DFT results

1. HfCo2 in Fd-3m: PET-OMat-S (machine-learned potential) shear modulus (Hill average) 72.07 GPa, Young's modulus (Hill average) 189.3 GPa, elastic constant C11 251.1 GPa, elastic constant C12 128.1 GPa, elastic constant C44 80.10 GPa, Poisson's ratio (Hill average) 0.313 [observed: C11 256 GPa]
2. gamma-CuI in F-43m, No. 216: PET-OMat-S (machine-learned potential) shear modulus (Hill average) 11.96 GPa, Young's modulus (Hill average) 32.67 GPa, elastic constant C11 48.80 GPa, elastic constant C12 36.47 GPa, elastic constant C44 18.60 GPa, Poisson's ratio (Hill average) 0.366 [observed: C11 45.1 GPa (sphalerite), C12 30.7 GPa (sphalerite), C44 18.2 GPa (sphalerite)]
3. Co6PtPd in P4/mmm: SevenNet-0 (machine-learned potential) shear modulus (Hill average) 48.36 GPa, Young's modulus (Hill average) 131.5 GPa, elastic constant C11 200.0 GPa, elastic constant C12 135.9 GPa, elastic constant C13 135.6 GPa, elastic constant C33 196.2 GPa
4. Pb$_{4}$SnSe$_{5}$ in I4/mmm, No. 139: DFT-PBEsol shear modulus (Hill average) 29.41 GPa, Young's modulus (Hill average) 74.09 GPa, elastic constant C11 88.54 GPa, elastic constant C12 54.41 GPa, elastic constant C13 10.69 GPa, elastic constant C33 133.1 GPa
5. ZnS in F-43m, on the lattice of ZnSe: PBE+D3(BJ) shear modulus (Hill average) 30.00 GPa, Young's modulus (Hill average) 70.28 GPa, elastic constant C11 63.67 GPa, elastic constant C12 21.62 GPa, elastic constant C44 38.07 GPa [observed: unstrained ZnS (cubic, F-43m): C12 65.3 GPa (293 K), C44 43.6 GPa (single crystal); unstrained ZnS (zincblende, F-43m): Young's modulus 75 GPa, C11 106.7 GPa; unstrained ZnS (β, F-43m): shear modulus 31.8 GPa (polycrystal)]
6. Cd3STe2 in I-4m2: MACE-MPA-0 (machine-learned potential) shear modulus (Hill average) 13.20 GPa, Young's modulus (Hill average) 35.55 GPa, elastic constant C11 61.44 GPa, elastic constant C12 20.38 GPa, elastic constant C13 33.50 GPa, elastic constant C33 49.95 GPa
7. Sr$_{2}$ScVO$_{6}$ in P4/mmm, No. 123: PET-OMAD-S (machine-learned potential) shear modulus (Hill average) 91.63 GPa, Young's modulus (Hill average) 229.8 GPa, elastic constant C11 303.8 GPa, elastic constant C12 87.98 GPa, elastic constant C13 74.52 GPa, elastic constant C33 319.1 GPa
8. TiPtSi in F-43m, on the lattice of TiNiSi: PET-OMat-S (machine-learned potential) shear modulus (Hill average) 83.57 GPa, Young's modulus (Hill average) 231.6 GPa, elastic constant C11 417.6 GPa, elastic constant C12 295.9 GPa, elastic constant C44 103.3 GPa, Poisson's ratio (Hill average) 0.385
9. TiNb2N3 in I4/mmm: PET-OMat-S (machine-learned potential) shear modulus (Hill average) 109.7 GPa, Young's modulus (Hill average) 291.2 GPa, elastic constant C11 446.1 GPa, elastic constant C12 272.6 GPa, elastic constant C13 148.8 GPa, elastic constant C33 498.1 GPa
10. alpha-Ti in P63/mmc: MEAM (force field) shear modulus (Hill average) 41.39 GPa, Young's modulus (Hill average) 110.4 GPa, energy relative to the P6/mmm structure -60.98 meV/atom, Poisson's ratio (Hill average) 0.334, longitudinal speed of sound in a polycrystal 6.017 km/s, transverse speed of sound in a polycrystal 3.006 km/s [observed: shear modulus 44 GPa, Young's modulus 110 GPa (annealed), Poisson's ratio 0.34 (>99% pure), longitudinal speed of sound 6100 m/s (typical value), transverse speed of sound 3125 m/s (298 K)]
11. Fe$_{3}$Pt$_{3}$Pd$_{2}$Ni$_{4}$ in Pmm2, No. 25: PET-OMat-S (machine-learned potential) shear modulus (Hill average) 82.74 GPa, Young's modulus (Hill average) 184.6 GPa, Poisson's ratio (Hill average) 0.115, longitudinal speed of sound in a polycrystal 3.880 km/s, transverse speed of sound in a polycrystal 2.558 km/s, elastic Debye temperature 353.4 K
12. ordered Mg$_{0.4}$Zn$_{0.6}$O in Cm, No. 8: SevenNet-0 (machine-learned potential) shear modulus (Hill average) 41.65 GPa, Young's modulus (Hill average) 112.2 GPa, Poisson's ratio (Hill average) 0.347, longitudinal speed of sound in a polycrystal 6.388 km/s, transverse speed of sound in a polycrystal 3.090 km/s, elastic Debye temperature 447.2 K
13. HfSi$_{5}$C$_{6}$ in P3m1, No. 156: GFN1-xTB (tight binding) shear modulus (Hill average) 43.41 GPa, Young's modulus (Hill average) 120.3 GPa, elastic constant C11 342.6 GPa, elastic constant C12 108.7 GPa, elastic constant C13 80.61 GPa
14. ordered Cd$_{0.25}$Zn$_{0.75}$Te in P-43m, No. 215: MACE-MPA-0+D3(BJ) (machine-learned potential) shear modulus (Hill average) 17.00 GPa, Young's modulus (Hill average) 45.76 GPa, elastic constant C11 61.69 GPa, elastic constant C12 43.23 GPa, elastic constant C44 25.58 GPa
15. CoPtIr$_{2}$Si$_{4}$ in Pm, No. 6: PET-OMat-S (machine-learned potential) shear modulus (Hill average) 87.14 GPa, Young's modulus (Hill average) 227.4 GPa, Poisson's ratio (Hill average) 0.305, longitudinal speed of sound in a polycrystal 5.309 km/s, transverse speed of sound in a polycrystal 2.811 km/s, elastic Debye temperature 386.9 K
16. ordered GeS$_{0.5}$Se$_{0.5}$ in P4/mmm, No. 123: PET-OMat-S (machine-learned potential) shear modulus (Hill average) 34.34 GPa, Young's modulus (Hill average) 88.32 GPa, elastic constant C11 111.2 GPa, elastic constant C12 70.35 GPa, elastic constant C13 23.74 GPa, elastic constant C33 160.5 GPa
17. FeAl in Pm-3m, No. 221: EAM (force field) shear modulus (Hill average) 38.48 GPa, Young's modulus (Hill average) 99.44 GPa, elastic constant C11 103.9 GPa, elastic constant C12 67.58 GPa, elastic constant C44 63.33 GPa, Poisson's ratio (Hill average) 0.292 [observed: Young's modulus 263 GPa (ordered bcc)]
18. Ge$_{5}$Si$_{7}$ in P3m1, No. 156: GFN1-xTB (tight binding) shear modulus (Hill average) 38.52 GPa, Young's modulus (Hill average) 99.14 GPa, elastic constant C11 135.8 GPa, elastic constant C12 54.26 GPa, elastic constant C13 40.80 GPa, elastic constant C33 154.7 GPa
19. zinc-blende AlP in F-43m: PET-OMAD-S (machine-learned potential) shear modulus (Hill average) 42.90 GPa, Young's modulus (Hill average) 109.7 GPa, energy relative to the wurtzite structure -4.23 meV/atom, Poisson's ratio (Hill average) 0.279, Vickers hardness (empirical estimate) 6.477 GPa, longitudinal speed of sound in a polycrystal 7.716 km/s [observed: Vickers hardness 9.4 GPa (zincblende)]
20. ordered Ta$_{0.2}$Nb$_{0.8}$N in P-6m2, No. 187: PET-OMat-S (machine-learned potential) shear modulus (Hill average) 214.9 GPa, Young's modulus (Hill average) 527.6 GPa, elastic constant C11 591.7 GPa, elastic constant C12 184.9 GPa, elastic constant C13 150.7 GPa, elastic constant C33 759.4 GPa
21. Al$_{5}$GaP$_{6}$ in P31m, No. 157: PET-MAD-S 1.6 (machine-learned potential) shear modulus (Hill average) 48.34 GPa, Young's modulus (Hill average) 121.1 GPa, elastic constant C11 151.8 GPa, elastic constant C12 54.08 GPa, elastic constant C13 36.23 GPa, elastic constant C33 176.4 GPa
22. Si in Ia-3: PET-MAD-S 1.6 (machine-learned potential) shear modulus (Hill average) 64.39 GPa, Young's modulus (Hill average) 154.5 GPa, energy relative to the Cmcm structure 70.97 meV/atom, Poisson's ratio (Hill average) 0.200, Vickers hardness (empirical estimate) 9.722 GPa, longitudinal speed of sound in a polycrystal 8.217 km/s [observed: Si (Fd-3m): shear modulus 64 GPa (300 K), Young's modulus 161 GPa (polycrystal, approximate value), Poisson's ratio 0.279, longitudinal speed of sound 9.1 km/s; Si (cubic, Fd-3m): Knoop hardness 1150 kgf/mm² (298 K)]
23. IrRhPd$_{2}$ in C2/m, No. 12: MACE-MPA-0 (machine-learned potential) shear modulus (Hill average) 104.8 GPa, Young's modulus (Hill average) 274.1 GPa, Poisson's ratio (Hill average) 0.308, longitudinal speed of sound in a polycrystal 5.128 km/s, transverse speed of sound in a polycrystal 2.701 km/s, elastic Debye temperature 367.2 K
24. Sr$_{2}$ZrTiO$_{6}$ in Amm2, No. 38: MACE-MPA-0 (machine-learned potential) shear modulus (Hill average) 46.65 GPa, Young's modulus (Hill average) 124.2 GPa, Poisson's ratio (Hill average) 0.332, longitudinal speed of sound in a polycrystal 6.127 km/s, transverse speed of sound in a polycrystal 3.075 km/s, elastic Debye temperature 428.0 K
25. Mo$_{6}$TlTe$_{8}$ in R-3, No. 148: PET-OMat-S (machine-learned potential) shear modulus (Hill average) 22.48 GPa, Young's modulus (Hill average) 56.52 GPa, elastic constant C11 66.13 GPa, elastic constant C12 26.01 GPa, elastic constant C13 14.45 GPa, elastic constant C33 111.8 GPa
26. CuAu-ordered Ga$_{0.5}$In$_{0.5}$P in P-4m2, No. 115: PET-OMAD-S (machine-learned potential) shear modulus (Hill average) 34.54 GPa, Young's modulus (Hill average) 89.11 GPa, elastic constant C11 124.2 GPa, elastic constant C12 32.04 GPa, elastic constant C13 54.87 GPa, elastic constant C33 104.8 GPa
27. RuIr$_{2}$Co in C2/m, No. 12: MACE-MPA-0 (machine-learned potential) shear modulus (Hill average) 191.7 GPa, Young's modulus (Hill average) 480.6 GPa
28. MgGeN2 in P-6m2: MACE-MPA-0 (machine-learned potential) shear modulus (Hill average) 65.02 GPa, Young's modulus (Hill average) 171.1 GPa, elastic constant C11 197.0 GPa, elastic constant C12 151.7 GPa, elastic constant C13 82.74 GPa, elastic constant C33 382.2 GPa
29. Nb$_{6}$WC$_{2}$P$_{5}$ in P3m1, No. 156: PET-OMAD-S (machine-learned potential) shear modulus (Hill average) 120.7 GPa, Young's modulus (Hill average) 304.1 GPa, elastic constant C11 315.3 GPa, elastic constant C12 122.3 GPa, elastic constant C13 152.0 GPa, elastic constant C33 446.9 GPa
30. CuZnO$_{2}$ in P3m1, No. 156: MACE-MPA-0 (machine-learned potential) shear modulus (Hill average) 23.14 GPa, Young's modulus (Hill average) 65.41 GPa, elastic constant C11 164.2 GPa, elastic constant C12 123.3 GPa, elastic constant C13 96.86 GPa, elastic constant C33 173.3 GPa
31. TaFe$_{3}$ in Fm-3m, No. 225: MACE-MPA-0 (machine-learned potential) shear modulus (Hill average) 75.98 GPa, Young's modulus (Hill average) 202.0 GPa, elastic constant C11 264.1 GPa, elastic constant C12 163.6 GPa, elastic constant C44 100.2 GPa, Poisson's ratio (Hill average) 0.329
32. cubic TlI: DFT (LDA) shear modulus (Hill average) 11.46 GPa, Young's modulus (Hill average) 30.22 GPa, Poisson's ratio (Hill average) 0.318, longitudinal speed of sound in a polycrystal 2.318 km/s, transverse speed of sound in a polycrystal 1.197 km/s